Calculated properties

Calculations on tetragonal ordered GaSb0.5As0.5 [P-4m2, #115] with HSE06@PBE yield a computed VBM–CBM gap of 0.89 eV. Measurements on GaSb0.5As0.5 (alloy, F-43m) find a band gap of 0.81 eV.

Calculations on layered perovskite strontium orthotitanate ((110) in-plane biaxial strain of +2%) with PBE yield a computed VBM–CBM gap of 1.94 eV. Measurements on unstrained Sr2TiO4 (K2MgF4-type layered perovskite, I4/mmm) find a band gap of 3.46 eV (powder, diffuse reflectance spectroscopy).

With LAK, we obtain for pyrochlore yttrium pyrogermanate (+2.4% uniaxial deformation along [111], cell otherwise fixed) a computed VBM–CBM gap of 4.11 eV.

With HSE06, we obtain for orthorhombic AlB3N4 [Pmm2, #25] (external pressure of 1.5 GPa) a computed VBM–CBM gap of 3.79 eV.

Calculations on ScGaAl2N4 [P3m1] with GW (G0W0@PBE) yield a computed VBM–CBM gap of 4.15 eV.

With SCAN, we obtain for B2AlAs3 [P3m1] (remark: doubtful: the gap is so narrow that the bands may be crossed or inverted) a computed VBM–CBM gap of 0.12 eV.

With PBEsol, we obtain for a 2D form of CaSnF2I2 a computed VBM–CBM gap of 2.22 eV.

Calculations on PbSi2N4 [Pm] (at 10 GPa) with HSE06@PBE yield a computed VBM–CBM gap of 1.78 eV.

With PBE0, we obtain for spinel cadmium chromium sulfide (remark: doubtful: the step to a band edge, which was taken from another method's bands, may not hold here) a computed VBM–CBM gap of 2.50 eV. Experiment gives it an optical gap of 1.6 eV (spinel, 298 K).

With HSE06@PBE, we obtain for monoclinic LiNbO2S [Cc, #9] ((001) in-plane biaxial strain of +1.5%) a computed VBM–CBM gap of 1.76 eV.

Calculations on monoclinic ordered In0.5Ga0.25Al0.25N [Cm, #8] with r²SCAN yield a computed VBM–CBM gap of 1.11 eV.

Calculations on cubic ordered Zn0.25Cd0.75S [P-43m, #215] with PBE0@PBE yield a computed VBM–CBM gap of 3.00 eV.

Calculations on PbMgSeTe [R3m] with PBEsol yield a computed VBM–CBM gap of 0.43 eV.

With HSE03, we obtain for 8H-zinc sulfide [P63mc, #186] a computed VBM–CBM gap of 3.05 eV. In experiments on it, the band gap is 3.83 eV (8H).

Calculations on trigonal SrNbAsO6 [P312, #149] with HSE06@PBE yield a computed VBM–CBM gap of 4.07 eV.

Calculations on tetragonal GaAl2Sb3 (gallium aluminum antimonide) [I-4m2, #119] (uniaxial strain ε = -0.5% along [001]) with PBE0 yield a computed VBM–CBM gap of 2.01 eV.

Calculations on orthorhombic Sc2InN3 (scandium indium nitride) [Immm, #71] ((001) in-plane biaxial strain of -1.2%) with PBEsol yield a computed VBM–CBM gap of 1.00 eV.

Calculations on K2Na2OBr2 [I4/mmm] with HSE06@PBE yield a computed VBM–CBM gap of 2.68 eV.

With r2SCAN+rVV10, we obtain for tetragonal CoNi2Al6 intermetallic [I4/mmm, #139] a computed VBM–CBM gap of 0.00 eV.

Calculations on ScIn3C3 [P-6m2] with r²SCAN yield a computed VBM–CBM gap of 0.00 eV.

Calculations on SrPbH4 [P4/nmm] with r2SCAN+D3(BJ) yield a computed VBM–CBM gap of 1.00 eV.

With PBE, we obtain for tetragonal PbSrNb2O6 (lead strontium niobium oxide) [P4/mmm, #123] ((001) in-plane biaxial strain of +1.2%) a computed VBM–CBM gap of 0.00 eV.

Calculations on TiSiC2 [P3m1] with HSE06 yield a computed VBM–CBM gap of 1.69 eV.

Calculations on Tl2ZnSnS4 [C2/m] with PBE yield a computed VBM–CBM gap of 0.77 eV.